DFT-r2SCAN gives rhombohedral NiSrBr6 [R-3, rhombohedral] an isotropic shear modulus μ (Hill approximation) of 7.15 GPa, an E_VRH of 19.68 GPa, an elastic modulus C11 of 38.04 GPa, an elastic modulus C12 of 18.59 GPa and an elastic modulus C13 of 20.35 GPa. DFT-HSE06 gives rhombohedral Sn4CaSe5 [R-3m, rhombohedral] a V/N of 27.2 Å3/atom. PBEsol+DMFT predicts that rhombohedral Mn6Si3Ge [R3m, rhombohedral] (under an applied pressure of 3 GPa) has a maximum long-time d-shell magnetic moment in the paramagnetic phase of 0.956 μ_B, a maximum instantaneous local moment of a d shell of 2.128 μ_B and a quasiparticle mass renormalisation of 2.303. rev-vdW-DF2 gives trigonal MoW2S2Se2Te2 [P3m1, trigonal] ((0001)-plane biaxial strain: +3%) a V/N of 22.8 Å3/atom. DFT-PBEsol gives monoclinic SrLi2GeS3Se [Cm, monoclinic] a V/N of 21.3 Å3/atom. DFT-PBEsol predicts that tetragonal MnVLaP2 [I-4m2, tetragonal] has a V/N of 16.7 Å3/atom. r²SCAN-L gives monoclinic Pd5Si2 [C2/c, monoclinic] (under an applied pressure of 2 GPa) an electronic DOS in a window of about ±0.4 eV centered on the Fermi energy of 0.321 states/eV per atom. optB88-vdW gives Au2HgSnS2Te2 [Fmm2] (remark: doubtful: it includes the strain energy of another functional's geometry) an enthalpy of formation of -0.06 eV atom⁻¹. DFT-HSE06 predicts that tetragonal HgCu2SiS4 [I-42m, tetragonal] (under an applied pressure of 4 GPa) has a lattice parameter a of 5.397 Å, a cell length c of 10.21 Å, a calculated density of 5.405 g/cm^3, an average nearest-neighbor distance of 2.212 Å, a shortest Hg–neighbor distance in the first coordination shell of 2.529 Å and a largest Hg–ligand distance in the first coordination shell of 2.529 Å. Measurements on HgCu2SiS4 (wurtz-stannite, Pmn21) at ambient pressure find a density of 5.218 g/cm³ (300 K, X-ray). DFT (LDA) predicts that monoclinic OsMnSi2 [P21, monoclinic] (under an applied pressure of 12 GPa) has a magnetic moment of 0.00 Bohr magnetons per atom. vdW-DF-C09 gives cubic PdRb2H6 [Fm-3m, cubic] ((001)-plane biaxial strain: +0.5%) (remark: doubtful) a directional harmonic mean hole mass ⟨1/mh*⟩⁻¹ of 2.469 m_e. r²SCAN+D3(BJ) predicts that trigonal PtSSe [P3m1, trigonal] (uniaxial strain ∥ [11-20]: -0.5%) has a ΔE vs. the undeformed cell of 0.225 meV per atom and an axial stress under uniaxial loading (tensile positive) of -0.726 GPa. PET-MAD-S 1.6 (machine-learned potential) predicts that orthorhombic ScY2BN4 [Pmmm, orthorhombic] has a V/N of 12.4 Å3/atom. SG4 gives monoclinic Ge4SeTe3 [Cm, monoclinic] a V/N of 24.5 Å3/atom. DFT-PBEsol gives Ba3Nb2SnO9 [P-3m1] (-2% biaxial strain in the (10-10) plane) a V/N of 13.4 Å3/atom. DFT-r2SCAN predicts that tetragonal Ga5IrZr [P4/mmm, tetragonal] ((001)-plane biaxial strain: +2%) has a lattice parameter a of 4.306 Å, a cell length c of 6.571 Å, a calculated density of 8.613 g/cm^3, an average nearest-neighbor distance of 2.642 Å, a shortest Ir–neighbor distance in the first coordination shell of 2.539 Å and a largest Ir–ligand distance in the first coordination shell of 2.539 Å. evGW@r²SCAN predicts that orthorhombic Ga2Sr2Se5 [Ima2, orthorhombic] has a calculated smallest valence-to-conduction band gap at the same k-point of 1.235 eV. r²SCAN+D3(BJ) predicts that monoclinic AlYCl6 [C2, monoclinic] ((001)-plane biaxial strain: +2%) has a calculated smallest valence-to-conduction band gap at the same k-point of 4.959 eV. HLE17 predicts that monoclinic ZnCdMg2Te4 [Cm, monoclinic] (uniaxially strained by -1.5% along [001], zero transverse strain) has an electron effective mass m* of 0.20 m_e. DFT (LDA) predicts that rhombohedral IrBa4S6 [R-3c, rhombohedral] (remark: doubtful: it includes the strain energy of another functional's geometry) has an enthalpy of formation of -1.84 eV atom⁻¹. RPA@r²SCAN predicts that monoclinic Ni5S [C2/m, monoclinic] (remark: doubtful: it includes the strain energy of another functional's geometry) has an enthalpy of formation of 0.02 eV atom⁻¹. EAM (force field) gives monoclinic AuCu3Pd [Cm, monoclinic] (under an applied pressure of 4 GPa) a V/N of 13.2 Å3/atom. TASK predicts that trigonal Zr2HfSiC4 [P3m1, trigonal] has a calculated smallest valence-to-conduction band gap at the same k-point of 1.490 eV. DFT-HSE06 gives rock salt indium monotelluride (under an applied pressure of 1.5 GPa) a calculated bandgap energy of 0.00 eV. When InTe (I4/mcm) at ambient pressure is measured, the band gap is 0.22 eV (polycrystal, optical absorption).